First-principles data

Crystal, Space group, System, Method, Remark, Result, experiment
Zn4Se2STe, Pm, "neutral Te-on-Se antisite (site 1 of 2), 32-atom cell", HSE06 hybrid DFT, -, calculated largest energy gap near the Fermi level 1.954 eV; calculated ε(lowest unoccupied) − ε(highest occupied) 1.954 eV, -
TaMoCN, P-6m2, -, DFT-LDA, -, density of states within about 0.2 eV of the Fermi energy 0.483 states/eV per atom; mean Fermi speed 4.956 10⁵ m/s, -
Sn3Si5Ge8, No. 1, "neutral Ge monovacancy (V_Ge) (site 5 of 8), 32 atoms per supercell, pure elements as reference", DFT (PBE), doubtful, E_f 2.22 eV, -
TiTaAl2, No. 47, -, DFT (PBEsol), -, "density of states within about 0.2 eV of the Fermi energy 0.632 states/eV per atom; mean Fermi speed 4.118 10⁵ m/s; VRH shear modulus G 72.20 GPa; isotropic Young's modulus in the Voigt–Reuss–Hill (VRH) scheme 185.5 GPa; Poisson's ratio νH in the Hill approximation 0.284; speed of sound (longitudinal, polycrystalline) 5.720 km s⁻¹", -
GaAl2N3, No. 156, "neutral N monovacancy (V_N) (next to 1 Al and 3 Ga), 24 atoms/cell", DFT (PBEsol), -, calculated largest energy gap near the Fermi level 1.692 eV; calculated ε(lowest unoccupied) − ε(highest occupied) 0.000 eV, "GaAl2N3 (alloy, P63mc): band gap 4.87 eV (film, optical transmittance and reflectance)"
AlCu, C2/m, "(100) surface, 7.6 Å film", r2SCAN meta-GGA, -, surface energy per unit area 1.41 J/m², -
ThCr2Si2-type BaRh2As2, I4/mmm, "(101) surface, 7.7 Å film", rev-vdW-DF2, -, density of states within about 0.2 eV of the Fermi energy 0.326 states/eV per atom, -
stannite Cu2CoSiS4, -, "neutral Si monovacancy (V_Si), 32 atoms/cell", TPSS, not the ground state, density of states within about 0.4 eV of the Fermi energy 0.438 states/eV per atom; spin polarization near EF 13.81 %; total spin moment ms of the cell 9.374 Bohr magnetons; maximum spin magnetic moment on a single atom 2.154 Bohr magnetons, -
Ge2BiSbSe5, No. 8, -, MACE-MPA-0 (machine-learned potential), -, volume 29.0 Å³/atom, -
CrTiHfN3, No. 44, "(010)-oriented surface, 4.3 Å thick film", HSE03, -, total magnetic moment per atom 0.56 μB/atom, -
SnS2, No. 122, -, HSE06@PBE, -, calculated lowest direct band-gap energy E_dir 2.904 eV, "SnS2 (CdI2 type (C6), P-3m1): smallest direct gap 2.88 eV (direct transition, optical absorption)"
scotlandite (PbSO3), -, -, DFT (PBE), doubtful: it includes the strain energy of another functional's geometry, enthalpy of formation -1.28 eV/atom, PbSO3 (phase not stated): formation enthalpy -1.389 eV/atom (298 K)
hexagonal perovskite CsMgCl3, -, "(11-20)-oriented surface, 14.9 Å thick film", DFT (PBE), -, valence band maximum below the vacuum level 6.78 eV, -
LaPd2Al2, No. 129, "(100)-oriented surface, 6.6 Å thick film", DFT (PBE), doubtful: it includes the strain energy of another functional's geometry, surface energy per unit area 1.17 J/m², -
Ge5Si, No. 44, "(100)-oriented surface, H-terminated 6.0 Å slab", DFT (PBEsol), -, nucleus-to-nucleus film thickness excluding hydrogen atoms 3.935 Å; d_min (non-H atoms only) 2.391 Å, -
IrCu, No. 187, -, DFT (PBEsol), -, density of states within about 0.2 eV of the Fermi energy 1.190 states/eV per atom; mean Fermi speed 3.002 10⁵ m/s; VRH shear modulus G 95.69 GPa; isotropic Young's modulus in the Voigt–Reuss–Hill (VRH) scheme 256.4 GPa; second-order elastic constant C11 468.7 GPa; second-order elastic constant C12 227.4 GPa, -
PtNiCuAl2, No. 156, -, SevenNet-0 (machine-learned potential), -, volume 14.8 Å³/atom, -
NbWSe4, No. 187, "neutral W monovacancy (V_W), 24 atoms/cell", rev-vdW-DF2, -, density of states within about 0.4 eV of the Fermi energy 0.700 states/eV per atom, -
FePtGeSi, P21, -, DFT (PBE), doubtful, "VRH shear modulus G 41.89 GPa; isotropic Young's modulus in the Voigt–Reuss–Hill (VRH) scheme 110.1 GPa; Poisson's ratio νH in the Hill approximation 0.314; speed of sound (longitudinal, polycrystalline) 3.873 km s⁻¹; polycrystalline transverse sound velocity 2.016 km s⁻¹; elastic Debye temperature θD 277.6 K", -
Zn3SSeTe, No. 156, -, PBE+D4, doubtful: the cell isn't fully relaxed, calculated largest energy gap near the Fermi level 0.347 eV; calculated ε(lowest unoccupied) − ε(highest occupied) 0.347 eV, -
RhF3, No. 167, "(11-20)-oriented surface, 12.2 Å thick film", DFT (PBEsol), -, surface energy per unit area 1.23 J/m², -
ZrSn3Se3S5, No. 1, -, PET-MAD-S 1.6+D3(BJ) (machine-learned potential), -, volume 24.2 Å³/atom, -
W4GeSi7, No. 38, "As incorporated on the Si sublattice (As_Si) (site 3 of 5), on 1 of 14 sublattice sites", DFT (PBE), -, density of states within about 0.4 eV of the Fermi energy 0.193 states/eV per atom, -
CrN, No. 139, -, DFT (PBEsol), -, unit-cell edge length a 2.884 Å; c-axis length 4.063 Å, -
TiSi, No. 65, "neutral Si monovacancy (V_Si), 32 atoms/cell", WC, -, density of states within about 0.4 eV of the Fermi energy 0.684 states/eV per atom, -
Sn2SSe3, No. 6, "free-standing 2D crystal, layer count 2", HSE06@PBE, doubtful, electron affinity 5.04 eV, -
fluorite-type CoSi2, -, "(111)-oriented surface, 6.2 Å thick film", DFT (PBE), -, surface energy per unit area 1.39 J/m², -
Na3Bi, No. 225, "(110)-oriented surface, 10.7 Å thick film", r2SCAN meta-GGA, -, electron affinity 3.09 eV, -
PbSiCSn, No. 8, -, DFT-LDA, -, calculated bandgap energy 0.00 eV, -
NbSSe, No. 160, "free-standing 2D crystal, layer count 3", DFT-LDA, doubtful, electron work function 5.99 eV, -
MgZnO2, No. 26, "(010)-oriented surface, 11.2 Å thick film", DFT (PBEsol), -, surface energy per unit area 1.30 J/m², -
β-Si3N4, P63/m, "(0001) surface, 7.3 Å film", DFT (PBEsol), -, electron affinity 3.92 eV, Si3N4 (amorphous): electron affinity 2.1 eV